Simulation summary

* CrCoPt2 (space group P4/mmm): HSE12s (remark: doubtful: the cell isn't fully relaxed) volume 14.5 Å³/atom; vs experiment: volume = 13.66 Å³/atom (diffraction)
* SrPtSn (space group P213): r2SCAN meta-GGA lattice constant a 6.992 Å, density 7.802 g/cm³, mean distance to the nearest neighbour 2.811 Å
* TiSn2S6 (space group P-31m): r2SCAN meta-GGA theoretical band gap 0.36 eV
* Cd2SeS (space group Pmc2_1, No. 26): SevenNet-l3i5+D3(BJ) (machine-learned potential) volume 27.0 Å³/atom
* NiBiNO (space group P4/nmm), at 3 GPa: N12 density of states within about 0.2 eV of the Fermi level 0.245 states/eV per atom
* VZnCd2Sn3 (space group C2/m, No. 12): SevenNet-l3i5 (machine-learned potential) (remark: not the ground state; doubtful: it relaxed to a cell whose proportions differ from the given one's by over 8%) lowest optical phonon at the zone centre (negative if imaginary) -54.63 cm⁻¹
* Pd7PbP2 (space group I4/mmm), +1.2% biaxial strain in the (001) plane: DFT (PBEsol) volume 15.7 Å³/atom
* C14H24N2NiO15P4 (space group C2/c, No. 15), at 1 GPa: r2SCAN+rVV10 (remark: without LO-TO splitting) top optical phonon 3402 cm-1
* MgAu2SnS4 (space group I-42m): PET-OMAD-S (machine-learned potential) lowest optical phonon at the zone centre (negative if imaginary) -33.14 cm⁻¹
* ScPt5As (space group P4/mmm, No. 123): OFR2 volume 16.1 Å³/atom
* rhombohedral CuFeO2: r2SCAN+SOC net moment 1.25 μB/atom; vs experiment: saturation moment per atom = 1.25 μB (delafossite, rhombohedral, powder, in a saturating field, 8 K, pulsed-field magnetization)
* YAg2Ga2 (space group I4/mmm, No. 139): HSE06 hybrid DFT volume 20.2 Å³/atom
* BaCu2O2 (space group I4_1/amd, No. 141), +3% uniaxial strain along [001], other dimensions held: B3PW91 theoretical smallest direct gap 3.296 eV
* LiGe6 (space group Cmcm, No. 63): r2SCAN meta-GGA volume 21.8 Å³/atom
* Cr5Sn (space group Cmmm): HSE06 hybrid DFT theoretical band gap 0.00 eV
* Cs2H2SSe (space group P-1), P-1 order with 0% unlike pairs: DFT (PBEsol) (remark: doubtful: a label or description may not fit the structure that was computed) energy of formation -0.76 eV/atom
* antiperovskite La3InN (space group Pm-3m): DFT (PBEsol) volume 26.0 Å³/atom; vs experiment: volume = 26.96 Å³/atom (diffraction)
* PuIn2 (space group Cmmm, No. 65), +0.75% biaxial strain in the (100) plane: DFT (PBEsol) (remark: not the ground state) volume 23.7 Å³/atom
* C19Cr2Fe3O19Sb2 (space group P-1, No. 2), -3% uniaxial strain along [010], other dimensions held: r2SCAN meta-GGA (remark: doubtful) hole mass (harmonic mean over directions) 3.959 m_e
* C8H20AuF6N4P (space group C2/m, No. 12), at 4 GPa: SevenNet-l3i5+D3(BJ) (machine-learned potential) volume 7.9 Å³/atom; vs experiment: C8H20AuF6N4P (C2/m) at ambient pressure: volume = 9.40 Å³/atom (90 K, diffraction)
* La3Cu2Sn4 (space group C2/m, No. 12): r2SCAN+rVV10 volume 26.3 Å³/atom
* Mg3Hg3Se5Te (space group P3m1, No. 156), on the lattice of Cd3Hg3Se5Te: SG4 shear modulus (Hill average) 13.99 GPa, Young's modulus (Hill average) 37.51 GPa, elastic constant C11 63.30 GPa, elastic constant C12 31.14 GPa, elastic constant C13 25.10 GPa, elastic constant C33 64.07 GPa
* Y4PtGa3 (space group Imm2): HSE06 hybrid DFT energy of formation -0.92 eV/atom
* Ti2TaC (space group P6_3/mmc, No. 194), at 15 GPa: PBEsol+DMFT theoretical band gap 0.00 eV
* VSn (space group P6/mmm, No. 191), +2% biaxial strain in the (10-10) plane, other dimensions held: r2SCAN meta-GGA theoretical band gap 0.00 eV
* Li3BiS4 (space group I4/mmm): optB88-vdW theoretical band gap 0.00 eV
* PbCd4Se5 (space group I-4, No. 82): WC theoretical smallest direct gap 1.591 eV
* C13H16Ru (space group P-1, No. 2): HSE06+D3(BJ) (remark: doubtful: the cell isn't fully relaxed) volume 8.4 Å³/atom; vs experiment: volume = 8.54 Å³/atom (100 K, diffraction)
* Pd3Fe (space group P63/mmc): r2SCAN-L net moment 1.04 μB/atom; vs experiment: Pd3Fe (Pm-3m): saturation moment per atom = 1.1 μB (magnetic induction)
* CaAs (space group P-62m, No. 189), +0.5% uniaxial strain along [0001]: DFT (PBEsol) theoretical band gap 0.00 eV
* Nb7Mo (space group P4/mmm, No. 123), +1.5% biaxial strain in the (110) plane: r2SCAN meta-GGA density of states within about 0.2 eV of the Fermi level 1.269 states/eV per atom, mean in-plane stress, positive in tension 1.831 GPa
* W8Pt (space group I4/mmm): EAM (force field) elastic constant C44 142.8 GPa, Poisson's ratio (Hill average) 0.292, longitudinal speed of sound in a polycrystal 4.927 km/s, transverse speed of sound in a polycrystal 2.670 km/s, elastic Debye temperature 352.1 K